Simulation summary

Crystal	Space group	System	experimental value	Theory	Remark	Result
hexagonal close-packed Ag	-	+2% [1-100] uniaxial strain	-	GGA-PBEsol	doubtful	energy relative to the unstrained cell 2.036 meV/atom
LaAgSb2	P4/nmm, tetragonal	at 8 GPa	LaAgSb2 (layered tetragonal Sb-square-net structure, P4/nmm) at ambient pressure: Debye temperature 260 K (single crystal, calorimetric, relaxation calorimetry)	GGA-PBEsol	-	elastic constant C33 115.1 GPa; elastic constant C44 56.27 GPa; Poisson's ratio (Hill average) 0.301; longitudinal speed of sound in a polycrystal 4.382 km/s; transverse speed of sound in a polycrystal 2.338 km/s; elastic Debye temperature 272.5 K
ordered Hf0.75Ti0.25NiSn	P-43m, cubic	-	-	GGA-PBEsol	-	mean electron effective mass 0.55 electron masses
ordered Rb0.75Na0.25Br	Pm-3m, cubic	-	-	PBE+D4	-	volume 39.4 Å³ per atom
half-Heusler TiNiSn	F-43m, cubic	-	-	LDA	-	theoretical band gap 0.49 eV
cubic ReO3	Pm-3m, cubic	under biaxial strain of -1% in the (111) plane	ReO3 (Pm-3m): plasma energy 5.5 eV (by Drude analysis of optical data, on a bulk sample)	r²SCAN	-	mean Fermi velocity 9.002 10⁵ m/s; Drude plasma energy (mean over directions) 5.920 eV; Drude plasma energy (in the basal plane) 5.893 eV; Drude plasma energy (along c) 5.974 eV; resistivity times mean free path, ρλ (mean over directions) 12.79 10⁻¹⁶ Ω m²; resistivity times mean free path, ρλ (in the basal plane) 12.85 10⁻¹⁶ Ω m²
fluorite-type LaH2	Fm-3m	-0.5% biaxial strain in the (001) plane	-	GGA-PBE	-	density of states within about 0.2 eV of the Fermi level 0.322 states/eV per atom; mean Fermi velocity 5.033 10⁵ m/s; energy relative to the unstrained cell 0.206 meV/atom; mean in-plane stress, positive in tension -0.432 GPa
rhombohedral KNbO3	R3m	-	highest zone-centre phonon 600 cm⁻¹ (A1(TO) frequency)	GGA-PBEsol	without LO-TO splitting	highest zone-center phonon frequency 567 cm⁻¹
rutile OsO2	-	-	-	GGA-PBEsol	doubtful	density of states within about 0.2 eV of the Fermi level 0.471 states/eV per atom
zinc blende Si0.5Ge0.5	-	under biaxial strain of -0.5% in the (001) plane	Si0.5Ge0.5 (alloy, amorphous): optical gap 1.45 eV (film, hydrogenated a-Si,Ge:H, about 50 at.% Ge, glow discharge, Tauc plot)	GGA-PBEsol	-	theoretical band gap 0.41 eV
B2 RuTi	-	-	-	PET-MAD-S 1.6 (machine-learned potential)	-	longitudinal speed of sound in a polycrystal 5.977 km/s; transverse speed of sound in a polycrystal 3.475 km/s; elastic Debye temperature 470.6 K
HfGa2	P6/mmm	-	-	GGA-PBEsol	doubtful: the k-mesh, or the interpolation on it, may be too coarse	density 10.50 g/cm³; mean distance to the nearest neighbour 2.594 Å; lattice constant a 4.202 Å; lattice constant c 3.289 Å; mean distance from the Ga site to its 3 nearest neighbours 2.426 Å